According to PBEsol, Sb substituting for Se (site 2 of 4) in Ge8S3Se4Te (space group Cm) (1 in 12) has a lattice parameter a of 6.735 Å, a cell parameter along the b axis of 3.890 Å, a unit-cell edge length c of 26.24 Å, an average distance from the dopant site to its 6 nearest neighbors of 2.811 Å and a volume change per atom of 0.116 %.
According to r2SCAN, orthorhombic La₅Rh₂Ge (space group No. 69) has a lattice parameter a of 11.35 Å, a cell parameter along the b axis of 11.37 Å and a unit-cell edge length c of 13.57 Å.
At the PBEsol level, a nanosheet of Sb₂S₃ shows a lattice parameter a of 3.811 Å, a cell parameter along the b axis of 11.62 Å and a thickness excluding van der Waals radii of 2.988 Å.
According to r²SCAN+rVV10, CrSeBr (space group P3m1) has a lattice parameter a of 3.606 Å and a unit-cell edge length c of 6.159 Å.
At the r2SCAN level, I_Te (6-fold site) in a sheet of Bi₃Te₄ (25% I) shows a lattice parameter a of 4.710 Å, a thickness excluding van der Waals radii of 10.65 Å, an average distance from the dopant site to its 6 nearest neighbors of 3.481 Å and a relative variation of the area per atom of 6.382 %.
At the r2SCAN level, Ag_Ir (site 2 of 2) in orthorhombic V₃MnIr₄ (space group No. 65) (1 in 16) (remark: doubtful) shows a lattice parameter a of 7.239 Å, a cell parameter along the b axis of 7.838 Å, a unit-cell edge length c of 3.903 Å, an average distance from the dopant site to its 12 nearest neighbors of 2.745 Å and a volume change per atom of 0.794 %.
At the PBEsol level, hexagonal Co₂Al₅ (space group No. 194) shows a lattice parameter a of 7.610 Å and a unit-cell edge length c of 7.520 Å. In experiments on it, a = 7.656, c = 7.593 Å.
According to PBEsol, a slab cut parallel to the (101̄1) plane of BaFe₂H₆ (about 9 Å thick (on the ordered crystal's own axes)) has a lattice parameter a of 4.507 Å, a cell parameter along the b axis of 12.70 Å and a thickness excluding van der Waals radii of 7.826 Å.